First-principles data

ThCr2Si2-type PrCo2Si2 in I4/mmm, -0.8% biaxial strain in the (001) plane; CHGNet 0.3.0 (machine-learned potential); V/N 16 Å³/atom
MnBi2F12 in No. 122; PBE+U; V/N 19 Å³/atom
ScAlN2 in No. 166; PBE; V/N 10 Å³/atom
Cs2Se3 in No. 36; PBEsol; V/N 36 Å³/atom; vs experiment: volume = 37.86 Å³/atom (diffraction)
FeSi-type RuSi in No. 198; AM05; V/N 13 Å³/atom
LiGdO2 in No. 141; SevenNet-0+D3(BJ) (machine-learned potential) (remark: doubtful: it relaxed to a cell whose proportions differ from the given one's by over 8%); V/N 13 Å³/atom
AlB2-type HoB2, +1% biaxial strain parallel to (0001); PBE; V/N 12 Å³/atom; vs experiment: unstrained HoB2 (P6/mmm): volume = 11.85 Å³/atom (diffraction)
InGaS2 in No. 187, at a pressure of 1 GPa; PBEsol+D3; V/N 22 Å³/atom
HfZrO4 in Pc, -1% biaxial strain in the (001) plane; PET-MAD-S 1.6 (machine-learned potential); V/N 11 Å³/atom
orthorhombic NiGe in No. 62; PET-OMat-S (machine-learned potential); V/N 14 Å³/atom; vs experiment: volume = 13.40 Å³/atom (diffraction)
TiAg in No. 187; EAM (force field); V/N 18 Å³/atom; vs experiment: TiAg (P4/mmm): volume = 17.17 Å³/atom (diffraction)
Ga3AlN4 in No. 6; SevenNet-l3i5 (machine-learned potential); V/N 11 Å³/atom
WMo2ReS8 in No. 187; PBE+D3(BJ); V/N 17 Å³/atom
MnFeCo3Ni3 in P-4m2; MEAM (force field); V/N 11 Å³/atom
SnPtS4 in No. 74; PET-OMAD-S (machine-learned potential); V/N 22 Å³/atom
cubic perovskite KMnF3, opposite spins on successive (111) layers; PBEsol; V/N 14 Å³/atom; vs experiment: KMnF3 (Pm-3m): volume = 14.66 Å³/atom (190 K, diffraction)
SbTaC2 in No. 160; r²SCAN+rVV10; V/N 19 Å³/atom
brownmillerite Sr2In2O5 in No. 46, uniaxial strain ε = +0.8% along [100]; PBEsol; V/N 16 Å³/atom; vs experiment: unstrained Sr2In2O5 (Ima2): volume = 15.46 Å³/atom (diffraction)
CrMoO6 in No. 123, at a pressure of 7.5 GPa; PBEsol (remark: doubtful); V/N 12 Å³/atom
CaGa2 in No. 194, at a pressure of 2 GPa; PBEsol; V/N 20 Å³/atom
LaB6 in No. 221; PBEsol; V/N 10 Å³/atom; vs experiment: volume = 10.26 Å³/atom (diffraction)
PtGe in I-4m2; PBEsol+SOC; V/N 17 Å³/atom; vs experiment: PtGe (Pnma): volume = 16.14 Å³/atom (diffraction)
Co3NiSi4 in No. 146, at a pressure of 6 GPa; CHGNet 0.3.0 (machine-learned potential); V/N 11 Å³/atom
W2Nb2SSe7 in No. 156; GFN1-xTB (tight binding); V/N 18 Å³/atom